## A-type praseodymium(III) oxide, -2% biaxial strain in the (10-10) plane
PBE results
average volume per atom: 15.1 Å³/atom
lab value: unstrained Pr2O3 (P321): volume 15.40 Å³/atom (diffraction)